Simulation summary

* TaAlGe (Cmcm): r²SCAN cell volume per atom 16 A^3/atom
* Gd2Lu2ScH5O5 (I-4m2, no. 119): HSE cell volume per atom 12 A^3/atom
* NiGe(OH)6 (P21, no. 4): r2SCANh cell volume per atom 7 A^3/atom
* Ba6Pt2Se (C2/m, no. 12): r2SCAN+rVV10 cell volume per atom 46 A^3/atom
* PbS3 (P-421m, no. 113): r2SCAN+rVV10 cell volume per atom 22 A^3/atom
* FeIr8 (I4/mmm, no. 139): r²SCAN cell volume per atom 14 A^3/atom
* Ba2Cu2ThS5 (C2/m, no. 12): r²SCAN cell volume per atom 24 A^3/atom; vs experimental value: volume = 23.49 Å³/atom (100 K, diffraction)
* Ti6TaZn3Ga18 (R-3): r²SCAN cell volume per atom 15 A^3/atom